Computed values

SnS (F-43m) by r2SCAN+rVV10 (remark: doubtful: the gap is so narrow that the bands may be crossed or inverted) → calculated electronic band gap 0.02 eV [experiment: SnS (orthorhombic, Pnma): band gap 1.1 eV (approximate)]
cubic InS (Fm-3m, no. 225) by PBE+D3 → calculated electronic band gap 0.00 eV [experiment: InS (Pnnm): band gap 1.9 eV (single crystal, 300 K, optical measurements)]
wurtzite Si0.5Ge0.5, -1.6% biaxial strain in the (0001) plane by GW (G0W0@PBE) → calculated electronic band gap 0.82 eV [experiment: Si0.5Ge0.5 (alloy, amorphous): optical gap 1.43 eV (film, hydrogenated a-Si,Ge:H, about 50 at.% Ge, magnetron sputtered, Tauc plot)]
Ti2MnFe (P4/mmm), +0.75% biaxial strain in the (001) plane by PBE → calculated electronic band gap 0.00 eV
Na2CO3 (C2/m), +1.5% biaxial strain in the (001) plane by LDA → calculated electronic band gap 3.82 eV
rhombohedral MoTiC2 (R-3m, no. 166), +1.2% uniaxial strain along [0001] by PBE → calculated electronic band gap 0.00 eV
rhombohedral BiSbSeTe2 (R3m, no. 160) by r2SCAN+rVV10 → calculated electronic band gap 0.18 eV
trigonal GaNaSSe (P3m1, no. 156), on the lattice of AgGaSSe by PBE+D3(BJ) → calculated electronic band gap 0.00 eV